| formula | space group | case | method | remark | result | measured |
|---|---|---|---|---|---|---|
| Li2BaHgSb2 | P3m1 | - | PBEsol, quasi-harmonic to first order | - | mean linear thermal expansivity at 300 K calculated with the PBEsol functional 21.1 10⁻⁶/K; Grüneisen γ (PBEsol, 300 K) 1.59; thermal pressure coefficient αK_T at 300 K (PBEsol) 2.40 MPa/K | - |
| YBr3(ClO2)2 | C2/m | - | r2SCAN+rVV10 | - | net magnetic moment μ 0.00 μB/atom | - |
| Cs6AuPb8 | R-3 | - | r2SCAN | - | volume per atom 48.3 Å3/atom | - |
| RbGeCl3 | R3m | - | r2SCAN+rVV10 | - | volumetric mass density 2.98 g/cm3; energy above the convex hull of competing phases 36 meV/atom; crystal binding energy relative to isolated atoms 3.29 eV/atom | - |
| CdZnO2 | I-42d | - | DD-r2SCANH with spin-orbit coupling | - | calculated E_gap 1.61 eV | - |
| RbAlSe2 | C2/c | - | r2SCAN+rVV10 | - | ΔEf -1.34 eV/atom | - |
| MoO3 | P21 | - | HSE06+D3 | without LO-TO splitting | top zone-centre optical mode 1048 cm⁻¹ | MoO3 (orthorhombic alpha, Pnma): highest zone-centre phonon 994 cm⁻¹ (powder, micro-Raman) |
| Na4CdP2 | R-3m | - | r2SCAN+rVV10 with independent particles and HSE06's gap | - | high-frequency dielectric constant ε∞ in the independent-particle approximation 5.82; variation of the optical absorption onset with polarisation 0.29 eV; α(589 nm) 2.16 per μm | - |
| Cs2SnCl4 | Aea2 | - | r2SCAN+rVV10 | - | net magnetic moment μ 0.00 μB/atom | - |
| MoCoNi2 | I4/mmm | - | PBEsol | - | resistivity ρ at 300 K 23.7 micro-ohm cm | - |
| MoTeO6 | R-3 | - | r2SCAN+rVV10 | - | volume per atom 11.8 Å3/atom | - |
| Rb2U2O7 | C2/m | - | r2SCAN | - | volume per atom 18.7 Å3/atom | Rb2U2O7 (P21/c): volume 17.53 Å³/atom (diffraction) |
| MoO3·H2O | P21 | spin-unpolarized | r2SCAN+rVV10 | - | calculated minimum direct band gap 3.17 eV | - |
| LaTcSi3 | I4mm | - | r2SCAN | - | modulus of rigidity (G) 46.6 GPa; Young's modulus 122 GPa | - |
| wurtzite-stannite Cu2CdGeS4 | Pmn21 | - | r2SCAN+rVV10 | without LO-TO splitting | top zone-centre optical mode 394 cm⁻¹ | highest zone-centre phonon 388 cm⁻¹ (powder, 295 K, micro-Raman) |
| AgC2N3 | P3121 | - | r2SCAN+rVV10 | without LO-TO splitting | top zone-centre optical mode 2387 cm⁻¹ | - |
| Li2YIn | Fm-3m | - | r2SCAN | - | volumetric mass density 4.51 g/cm3; crystal binding energy relative to isolated atoms 2.80 eV/atom; total DOS at the Fermi energy 0.215 per eV per atom | - |
| NaOH | Pmn21 | - | r2SCAN | - | static dielectric constant ε0 5.4 | - |
| PbI2 | Pnma | - | r2SCAN+rVV10 | - | volume per atom 38.2 Å3/atom | PbI2 (R-3m): volume 41.84 Å³/atom (diffraction) |
| LaZn3P3 | P63/mmc | - | r2SCAN+rVV10 | - | net magnetic moment μ 0.00 μB/atom | - |
| Sr4Sb2O | I4mm | - | HSE06 | - | calculated E_gap 1.55 eV | - |
| YTe2 | P4/nmm | - | anisotropic Eliashberg theory in PBEsol | - | superconducting critical temperature Tc (anisotropic Migdal–Eliashberg) 1.0 K | - |
| Mo3AlSi5 | C2 | - | r2SCAN | - | rms group velocity of electrons at the Fermi energy 3.83 10⁵ m/s | - |
| Ga3SbTe2 | P3m1 | - | r2SCAN+rVV10 with independent particles and HSE06's gap, at long wavelengths | - | long-wavelength birefringence in the independent-particle approximation 0.184; n(0) (IPA) 3.27 | - |